Computed values

With PET-MAD-S 1.6 (machine-learned potential), we obtain for half-Heusler LiAuSb (-1.5% uniaxial strain along [110]) a volume per atom of 21.6 Å³/atom. Calculations on WCrO6 [P4/mmm] with DFT (PBEsol) yield a volume per atom of 12.8 Å³/atom. Calculations on monoclinic BaTiO<sub>2</sub>S [Pm, #6] with SevenNet-0 (machine-learned potential) yield a volume per atom of 18.3 Å³/atom. With SevenNet-0 (machine-learned potential), we obtain for tetragonal Sr<sub>2</sub>Mn<sub>2</sub>ZnSb<sub>3</sub> [I4mm, #107] a volume per atom of 27.3 Å³/atom. Measurements on unstrained Tl2SnCl6 (Fm-3m) find a volume of 27.53 Å³/atom (diffraction). Calculations on cubic Tl<sub>2</sub>SnCl<sub>6</sub> [Fm-3m, #225] (-3.6% biaxial strain in the (001) plane) with MACE-MPA-0 (machine-learned potential) yield a volume per atom of 28.8 Å³/atom. With DFT-LDA, we obtain for cubic Mg<sub>2</sub>VO<sub>4</sub> [Fd-3m, #227] (no spin) a volume per atom of 10.0 Å³/atom. Calculations on ordered Ba0.5Sr0.5HfO3 [No. 123] with DFT (PBEsol) yield a volume per atom of 14.2 Å³/atom. Calculations on orthorhombic GeSiO<sub>4</sub> [Cmmm, #65] with PET-MAD-S 1.6 (machine-learned potential) yield a volume per atom of 8.5 Å³/atom.